Simulation summary

At the r2SCAN level, Sc3NiGa3Ge2 [P-62m, No. 189] shows an a of 6.649 Å, a c lattice constant of 3.940 Å, a density of 6.031 g/cc and a mean nearest-neighbour distance of 2.587 Å. At the HSE06+D3 level, O1-nickel dioxide [P-3m1, No. 164] (uniaxial [0001] strain of -3%) shows an a of 2.763 Å, a density of 5.116 g/cc, a mean nearest-neighbour distance of 1.846 Å, a shortest O–neighbor distance in the first coordination shell of 1.846 Å and a maximum distance from O to its first-shell neighbors of 1.846 Å. At the r2SCAN level, MnFeGe [Pmmn, No. 59] shows an a of 3.127 Å, a unit-cell edge length b of 3.886 Å, a c lattice constant of 6.593 Å, a density of 7.603 g/cc, a mean nearest-neighbour distance of 2.453 Å and a shortest Mn–neighbor distance in the first coordination shell of 2.483 Å. At the HSE06 level, BaVAsO6 [P312, No. 149] shows an a of 4.972 Å, a c lattice constant of 5.741 Å, a density of 4.852 g/cc and a mean nearest-neighbour distance of 1.930 Å. At the r2SCAN level, CaMn2O5 [Pmmn, No. 59] (uniaxial [001] strain of +2%) shows an a of 3.726 Å, a unit-cell edge length b of 11.57 Å, a c lattice constant of 3.874 Å, a density of 4.573 g/cc, a mean nearest-neighbour distance of 1.888 Å and a shortest O–neighbor distance in the first coordination shell of 1.752 Å. According to PBEsol, antiperovskite tetracobalt nitride has an a of 3.669 Å, a density of 8.394 g/cc, a mean nearest-neighbour distance of 1.987 Å, a shortest N–neighbor distance in the first coordination shell of 1.835 Å and a maximum distance from N to its first-shell neighbors of 1.835 Å. In experiments on Co4N (Pm-3m), a = 3.738 Å. At the r2SCAN+rVV10 level, Sc2SeTe2 [R3m] (-1.2% biaxial strain in the (0001) plane) shows an a of 3.982 Å, a c lattice constant of 60.05 Å, a density of 5.125 g/cc, a mean nearest-neighbour distance of 2.800 Å, a shortest Se–neighbor distance in the first coordination shell of 2.620 Å and a maximum distance from Se to its first-shell neighbors of 2.866 Å. According to r2SCAN, Ta6PdPt [Pm-3, No. 200] (uniaxial [111] strain of +0.8%) has an a of 5.174 Å, a density of 16.63 g/cc, a mean nearest-neighbour distance of 2.658 Å, a shortest Pt–neighbor distance in the first coordination shell of 2.885 Å, a maximum distance from Pt to its first-shell neighbors of 2.898 Å and an average transverse strain of -0.275 %. According to r2SCAN, Pd4AgAuSn2 [P4/nmm] has an a of 4.520 Å, a c lattice constant of 13.18 Å, a density of 11.94 g/cc and a mean nearest-neighbour distance of 2.796 Å. According to r2SCAN+rVV10, WOCl2 [C2/m] (at 6 GPa) has an a of 11.78 Å, a unit-cell edge length b of 3.764 Å, a c lattice constant of 6.331 Å, a density of 6.662 g/cc, a mean nearest-neighbour distance of 2.144 Å and a shortest W–neighbor distance in the first coordination shell of 1.884 Å. In experiments on WOCl2 (monoclinic) at ambient pressure, the density is 5.92 g/cm³. According to r2SCAN, Hf5Ga2C3 [R-3m, No. 166] has an a of 3.282 Å, a c lattice constant of 49.63 Å, a density of 11.49 g/cc, a mean nearest-neighbour distance of 2.390 Å, a shortest Hf–neighbor distance in the first coordination shell of 2.226 Å and a maximum distance from Hf to its first-shell neighbors of 2.346 Å. According to PBEsol, RbErS2 [R-3m, No. 166] has an a of 4.005 Å, a c lattice constant of 22.56 Å, a density of 5.036 g/cc, a mean nearest-neighbour distance of 2.861 Å, a shortest Rb–neighbor distance in the first coordination shell of 3.280 Å and a maximum distance from Rb to its first-shell neighbors of 3.280 Å. Experiment gives RbErS2 (R-3m) a = 4.026, c = 22.802 Å. At the r2SCAN level, InGa6As5Sb2 [Imm2] shows an a of 4.141 Å, a unit-cell edge length b of 4.150 Å, a c lattice constant of 41.09 Å, a density of 5.415 g/cc and a mean nearest-neighbour distance of 2.521 Å. According to r2SCAN, Pt5Cu7 [Cm, No. 8] ((001)-plane biaxial strain: -1.5%) has an a of 11.12 Å, a unit-cell edge length b of 3.704 Å, a c lattice constant of 8.501 Å, a density of 14.99 g/cc, a mean nearest-neighbour distance of 2.559 Å and a shortest Pt–neighbor distance in the first coordination shell of 2.559 Å. According to r2SCAN, TiRuFeGe [F-43m, No. 216] has an a of 5.912 Å, a density of 8.915 g/cc and a mean nearest-neighbour distance of 2.560 Å. According to r2SCAN, CdHg3S2Te2 [R3m, No. 160] has an a of 4.422 Å, a c lattice constant of 43.41 Å, a density of 7.004 g/cc and a mean nearest-neighbour distance of 2.659 Å. According to PBEsol, Mg3Cd2Zn3S8 [Cm, No. 8] (at 12 gigapascals) has an a of 25.77 Å, a unit-cell edge length b of 3.743 Å, a c lattice constant of 6.517 Å, a density of 4.096 g/cc, a mean nearest-neighbour distance of 2.279 Å and an average of the 4 shortest interatomic distances from the S site of 2.315 Å. At the r2SCAN+D3(BJ) level, W2Re3S6Se4 [Cm, No. 8] (at 8 gigapascals) shows an a of 14.93 Å, a unit-cell edge length b of 3.111 Å, a c lattice constant of 10.97 Å, a density of 9.395 g/cc, a mean nearest-neighbour distance of 2.392 Å and a shortest Se–neighbor distance in the first coordination shell of 2.432 Å. At the PBEsol level, neodymium cuprate [I4/mmm, No. 139] (at 6 gigapascals) shows an a of 3.859 Å, a c lattice constant of 11.54 Å, a density of 8.041 g/cc, a mean nearest-neighbour distance of 2.128 Å, a shortest O–neighbor distance in the first coordination shell of 1.930 Å and a maximum distance from O to its first-shell neighbors of 2.276 Å. Experiment gives Nd2CuO4 (Nd2CuO4 type, I4/mmm) at ambient pressure a = 3.945, c = 12.171 Å (X-ray diffraction). Experiment gives Nd2CuO4 (tetragonal, I4/mmm) at ambient pressure a density of 7.3 g/cm³. At the PBEsol level, Cu2HgSnS3Te [Cm, No. 8] shows an a of 8.050 Å, a unit-cell edge length b of 8.069 Å, a c lattice constant of 6.868 Å, a density of 6.091 g/cc, a mean nearest-neighbour distance of 2.373 Å and a lattice parameter β (conventional cell) of 125.0 deg. At the r2SCAN+rVV10 level, zinc cyanamide [R-3m, No. 166] (uniaxial [1-100] strain of +2%) shows an a of 3.265 Å, a c lattice constant of 13.99 Å, a density of 4.123 g/cc, a mean nearest-neighbour distance of 1.461 Å, a shortest N–neighbor distance in the first coordination shell of 1.229 Å and a maximum distance from N to its first-shell neighbors of 1.229 Å. At the r2SCAN+D3(BJ) level, CS2 [Cmce] (at 0.5 GPa) shows an a of 6.033 Å, a unit-cell edge length b of 5.282 Å, a density of 1.740 g/cc, a mean nearest-neighbour distance of 1.552 Å and an average first-shell bond length around the S site of 1.552 Å. Measurements on CS2 (Cmce) find a = 6.344, b = 5.524, c = 8.997 Å (single crystal, 143 K, single-crystal X-ray diffraction, on the paper's own axes). Measurements on CS2 (Cmce) at ambient pressure find a density of 1.554 g/cm³. According to r2SCAN, silver dicyanamide [Pnma, No. 62] ((001)-plane biaxial strain: +3%) has an a of 16.53 Å, a unit-cell edge length b of 3.612 Å, a c lattice constant of 6.002 Å, a density of 3.224 g/cc, a mean nearest-neighbour distance of 1.341 Å and a shortest Ag–neighbor distance in the first coordination shell of 2.077 Å. Measurements on AgC2N3 (Pnma) find a = 16.133, b = 3.612, c = 5.983 Å (diffraction, on the paper's own axes). According to HSE06, Al5Ga2P6As [R3m, No. 160] has an a of 3.887 Å, a c lattice constant of 66.63 Å, a density of 3.058 g/cc, a mean nearest-neighbour distance of 2.372 Å, a shortest As–neighbor distance in the first coordination shell of 2.409 Å and a maximum distance from As to its first-shell neighbors of 2.451 Å.